Calculated properties

monoclinic EuKGeS$_4$ (P2$_1$) was studied in BEEF-vdW, where its magnetic moment equals 0.86 μ_B/atom.
Within r2SCAN+D4, tetragonal bismuth copper oxyselenide (P4/nmm) is found to have a formation energy of -0.75 eV per atom.
Within rev-vdW-DF2, rock-salt SrS (Fm-3m) is found to have an ω$_{TO}$(Γ) of 186 1/cm. In experiments on it, the zone-centre TO phonon is 194 cm⁻¹ (NaCl type).
Within GGA-PBEsol, tetragonal YNaTe$_4$O$_{10}$ (P4$_2$/nbc) is found to have a formation energy of -1.62 eV per atom.
monoclinic BiTl$_2$P$_2$S$_7$ (C2/c) was studied in revTPSS, where its formation energy equals -0.40 eV per atom.
CsCl-type cesium iodide (Pm$\bar{3}$m) was studied in BLYP, where its atomic volume equals 56.1 A^3/atom. As measured, it has a volume of 47.62 Å³/atom (diffraction).
delafossite LaCuO2 (R-3m) was studied in r2SCAN+D4 (remark: the highest of several in any direction), where its longitudinal optical phonon frequency at the Γ point equals 705 1/cm.
Within r²SCAN, xenotime thulium phosphate (remark: the highest polar mode's) is found to have an ω$_{TO}$(Γ) of 1064 1/cm.
perovskite terbium scandate was studied in revTPSS (remark: 4f levels left out), where its calculated smallest direct band-gap energy E$_g$,dir equals 4.66 eV. As measured, TbScO3 (Pnma) has a band gap of 5.61 eV (film, ellipsometry).
face-centered tetragonal indium was studied in vdW-DF3-opt2, where its unit-cell parameter a equals 3.194 Å and its unit-cell parameter c equals 5.221 Å. Experimentally, it has a = 3.25, c = 4.95 Å (A6, body-centred tetragonal cell).
Within optB88-vdW, YbIn3 (Pm-3m) is found to have an atomic volume of 25.1 A^3/atom. As measured, it has a volume of 24.60 Å³/atom (diffraction).
Within HSE06+D3, cubic cobalt(II,III) oxide (remark: D3 may have made this false) is found to have a formation energy of -1.47 eV per atom. In experiments on it, the formation enthalpy is -892 kJ/mol (cubic).
monoclinic lead bismuth vanadium oxide Pb$_3$BiV$_3$O$_{12}$ (Cc) was studied in GGA-PBE, where its atomic volume equals 17.4 A^3/atom.
rhombohedral thallium bismuth telluride (R$\bar{3}$m) was studied in HSE06+D3, where its unit-cell parameter a equals 4.447 Å and its unit-cell parameter c equals 23.053 Å. Experimentally, it has a = 4.509, c = 23.13 Å (F5_1).
Within RPBE, hexagonal lithium barium tantalum oxide LiBa$_4$Ta$_3$O$_{12}$ (P6$_3$mc) is found to have a unit-cell parameter a of 5.899 Å and a unit-cell parameter c of 19.512 Å. Experimentally, it has a = 5.802, c = 19.085 Å (diffraction).
Within PBE+D3, cubic calcium hexaboride (Pm$\bar{3}$m) is found to have a c$_{33}$ of 452 GPa, a c$_{44}$ of 41.1 GPa and a c$_{66}$ of 41.1 GPa.